Simulation summary

| compound | symmetry | case | theory | remark | result | measured |
|---|---|---|---|---|---|---|
| bismuth antimonide (BiSb) | R3m | - | DFT-PBEsol | - | energy relative to the P4/mmm phase -50.96 meV atom⁻¹ | - |
| Cd<sub>2</sub>HgZnTe<sub>4</sub> | P3m1 | 10% unlike-species pairs, P3m1 ordering | DFT (LDA) | doubtful: it includes the strain energy of another functional's geometry | E − E(P3m1 order, 20% unlike pairs) -0.282 meV atom⁻¹ | - |
| Sn2HfRuO6 | C2/m | - | SevenNet-l3i5 (machine-learned potential) | - | formation energy from the elements -1.69 eV atom⁻¹ | - |
| wurtzite aluminum phosphide | P6<sub>3</sub>mc | - | DFT-r2SCAN | - | average volume per atom 20.6 Å³ per atom | - |
| ordered Sn<sub>0.5</sub>Si<sub>0.5</sub>O<sub>2</sub> | Cmmm | - | SevenNet-l3i5+D3(BJ) (machine-learned potential) | - | average volume per atom 10.0 Å³ per atom | - |
| rutile zinc fluoride | P4<sub>2</sub>/mnm | sheared by +0.75% between the [001] and [100] axes | PBEsol0 | - | computed energy band gap 6.61 eV | unstrained ZnF2 (P42/mnm): band gap = 7.0 eV |
| NaNbSeS | P-6m2 | -0.75% [0001] uniaxial strain | MACE-MPA-0 (machine-learned potential) | - | strain energy per atom 0.357 meV atom⁻¹; axial stress under uniaxial loading (tensile positive) -0.784 GPa | - |
| CrTiN<sub>2</sub> | P4/mmm | - | PET-OMat-S (machine-learned potential) | - | B<sub>0</sub> 214 GPa | - |
| CrNi2B3 | Amm2 | - | MACE-MPA-0 (machine-learned potential) | - | average volume per atom 8.1 Å³ per atom | - |
| Co<sub>3</sub>NiCu<sub>3</sub>Ag | P-6m2 | - | PET-OMat-S (machine-learned potential) | - | B<sub>0</sub> 153 GPa | - |
| ordered NiGe<sub>0.25</sub>Si<sub>0.75</sub> | R3 | - | DFT (LDA) | doubtful: it includes the strain energy of another functional's geometry | formation energy from the elements -0.39 eV atom⁻¹ | - |
| Y3GeN3O2 | Fmm2 | - | DFT-r2SCAN | - | length of lattice vector a 9.123 Å; b-axis lattice constant 11.08 Å; unit cell dimension c 8.966 Å; ρ 6.056 g/cc; mean NN distance 2.053 Å; minimum distance from Y to its nearest neighbors 2.225 Å | - |
| V<sub>3</sub>Co<sub>4</sub>NiSi<sub>4</sub> | Pm | - | PET-OMat-S (machine-learned potential) | - | formation energy from the elements -0.52 eV atom⁻¹ | - |
| Al3GaO6 | R-3 | - | DFT-r2SCAN | doubtful: it includes the strain energy of another functional's geometry | formation energy from the elements -2.96 eV atom⁻¹ | - |
| CsVI<sub>3</sub> | P6<sub>3</sub>/mmc | FM ordering | rSCAN | - | net magnetization 0.60 μB per atom | - |
| AlVAs<sub>2</sub>I<sub>2</sub> | Cm | -4.5% [010] uniaxial strain | PBE+D3(BJ) | - | net magnetization 0.14 μB per atom | - |
| ScLuF<sub>6</sub> | P2/m | - | DFT-PBE | doubtful | direction-averaged hole mass m<sub>h</sub> (harmonic mean) 2.214 m₀ | - |
| DyFe3Ga9 | C2/m, monoclinic | - | DFT-PBE | - | formation energy from the elements -0.23 eV atom⁻¹ | - |
| LaSbN<sub>2</sub>Br<sub>2</sub> | Pmm2 | - | PET-OMat-S (machine-learned potential) | doubtful: it includes the strain energy of another functional's geometry | formation energy from the elements -0.60 eV atom⁻¹ | - |
| HfZr3Se8 | P-4m2 | - | WC | doubtful: it includes the strain energy of another functional's geometry | formation energy from the elements -1.09 eV atom⁻¹ | - |
| CaMnAsBi | I4/mmm | (001)-plane biaxial strain: +1.5% | DFT-PBE | - | average volume per atom 24.9 Å³ per atom | - |
| ScCu4In3O8 | C2/m | -0.8% biaxial strain in the (001) plane | DFT-PBE | - | longest Sc–neighbour distance in the first coordination sphere 2.145 Å; relative change in the (001) interplanar spacing 0.872 % | - |
| TiMo<sub>3</sub>Se<sub>4</sub>Te<sub>4</sub> | - | 2D sheet, cell parameters taken from Hf<sub>3</sub>TiSe<sub>4</sub>Te<sub>4</sub> | PBEsol+SOC | doubtful | conduction band minimum below the vacuum level 5.13 eV | - |
| cubic perovskite lead metastannate | - | - | DFT-PBEsol | - | computed energy band gap 1.37 eV | PbSnO3 (Fd-3m): band gap = 2.8 eV (powder, UV-vis diffuse reflectance) |